First-principles data

Calculations on InAlSe2 (space group R-3m, #166) with WC (remark: doubtful: it includes the strain energy of another functional's geometry) yield a ΔHf of -0.6 eV per atom.
With MS2, we obtain for GeAt2 (space group P63mc, #186) an electron effective mass of 0.17 m_e.
With PBE0-1/3, we obtain for tetragonal AIS ((001)-plane biaxial strain: +2.25%) a calculated band-gap energy of 2.8 eV. As measured, unstrained AgInS2 (chalcopyrite, I-42d) has a band gap of 1.9 eV.
With MS-PBEl, we obtain for Ni3Ag5 (space group Cmmm, #65) (magnetic ordering: ferromagnetic) (remark: doubtful) a magnetic moment of 0.1 μ_B/atom.
Calculations on PbMg4S3Se2 (space group Imm2, #44) with r²SCAN (remark: doubtful) yield a reciprocal of the direction-averaged inverse hole effective mass of 2.186 m_e.
Calculations on Gd2Cu2S5 (space group P42/m, #84) with PET-OMat-S (machine-learned potential) (remark: without LO-TO splitting) yield a highest optical phonon frequency at Γ of 310 cm⁻¹.
Calculations on Ba2PtCuZn6 (space group Fm-3m, #225) with SevenNet-l3i5 (machine-learned potential) (remark: without LO-TO splitting) yield a highest optical phonon frequency at Γ of 293 cm⁻¹.
Calculations on MgTiZn (space group P4/nmm) (on the lattice of MgHfZn) with LDA yield a calculated band-gap energy of 0.0 eV.
With MACE-MPA-0 (machine-learned potential), we obtain for Hg2PbS3 (space group P-3m1) a volume of 23 Å3/atom.
With Hartree-Fock, we obtain for Rb2SnPbAsBi (space group Cm, #8) (remark: doubtful: it includes the strain energy of another functional's geometry) a total energy minus that of the P3m1 configuration in which 0% of pairs are unlike of 2.232 meV/atom.
With r²SCAN, we obtain for Rb2ZnSnTe4 (space group I-42m) (-1% uniaxial strain along [001]) a volume of 36 Å3/atom.
With r²SCAN, we obtain for La2ZnIrO6 (space group P21/c, #14) a minimum first-shell coordination distance d_min of La of 2.405 Å and a d_max from La to its first coordination shell of 2.781 Å.
With PBEsol, we obtain for Na2SrO2 (space group P-3m1) a bulk modulus B of 66 GPa.
Calculations on Cs2AuBi (space group Cmcm, #63) with r²SCAN yield an electron effective mass of 0.23 m_e.
With SOGGA, we obtain for TiW2Al6 (space group C222) (at 9 GPa) a volume of 15 Å3/atom.
Calculations on CaLaAgSe3 (space group P21/m, #11) with WC yield a calculated Eg (direct) of 0.839 eV.
With PET-OMAD-S (machine-learned potential), we obtain for Sb2InSn (space group P4/mmm, #123) ((001)-plane biaxial strain: -1%) an E_strain of 2.503 meV/atom and an average of the two in-plane principal stresses (tension taken as positive) of -1.470 GPa.
With HSE06, we obtain for YbFCl (space group P4/nmm) (at 12 GPa) (remark: doubtful: two programs disagree under PBEsol; 4f levels left out) a calculated band-gap energy of 6.9 eV.
With PBEsol, we obtain for MnZnS2 (space group P3m1, #156) (magnetic ordering: ferromagnetic) a volume of 20 Å3/atom.
Calculations on CBrN (space group Pmmn) with HSE06+BSE yield a binding energy E_bind of the lowest momentum-direct exciton of 2.039 eV, an energy of the first bright exciton of 4.136 eV and an index of refraction at 589 nm (excitons included) of 1.838.
With PET-MAD-S 1.6+D3(BJ) (machine-learned potential), we obtain for C16F8I2 (space group P21/c) (at 6 GPa) (remark: doubtful: it relaxed to a cell whose proportions differ from the given one's by over 8%) a volume of 12 Å3/atom. Experimentally, C16F8I2 (P21/c) at ambient pressure has a volume of 15.33 Å³/atom (123 K, diffraction).
With M06-SX, we obtain for BaIrPtO6 (space group P312, #149) ((0001)-plane biaxial strain: -0.5%) a calculated band-gap energy of 1.5 eV.
Calculations on Cu5Au2Al (space group I4/mmm, #139) (constrained to the Cu5Zn2Al lattice) with PBEsol yield a density of states within about 0.2 eV of the Fermi energy of 0.274 states/eV per atom, a G_VRH of 68.06 GPa, a polycrystalline Young's modulus (Hill) of 186.6 GPa, a C11 of 311.7 GPa, a C12 of 224.1 GPa and a C13 of 218.4 GPa.
Calculations on SrPbCu4O6 (space group C2/m) (-1.5% uniaxial strain along [100]) with GAM yield an E_strain of 1.583 meV/atom and a σ (uniaxial, tension positive) of -2.197 GPa.
With HSE06, we obtain for Si4CSn2Ge (space group P1, #1) (ordering with Cm symmetry, 33% of pairs unlike) (remark: doubtful: it includes the strain energy of another functional's geometry) a total energy minus that of the Cm configuration in which 100% of pairs are unlike of 9.775 meV/atom.
Calculations on Se2S (space group P21) (at 2 GPa) with HSE06+D3 yield a calculated band-gap energy of 2.2 eV.
Calculations on D019 V3Sn (space group P63/mmc) (-1% biaxial strain in the (0001) plane) with r²SCAN yield a strain component in the direction normal to (0001) of 0.721 %.
Calculations on La12PdAuIn4 (space group P-62m) (-0.75% biaxial strain in the (0001) plane) with PBEsol yield a density of states within about 0.4 eV of the Fermi energy of 1.198 states/eV per atom, an E_strain of 0.528 meV/atom and an average of the two in-plane principal stresses (tension taken as positive) of -0.416 GPa.
With PBEsol, we obtain for ZrV3O6 (space group R-3, #148) a volume of 12 Å3/atom.
With mBEEF, we obtain for Mo3C2 (space group P4/mbm, #127) (constrained to the Mo3B2 lattice) a density of states within about 0.2 eV of the Fermi energy of 0.730 states/eV per atom.
With PBEsol, we obtain for Cd3Mg2S3Te2 (space group I-4m2) a volume of 28 Å3/atom.
Calculations on ZrTi2Pt3Si3 (space group P3m1, #156) ((0001)-plane biaxial strain: -2%) with HSE06 yield a calculated band-gap energy of 1.7 eV.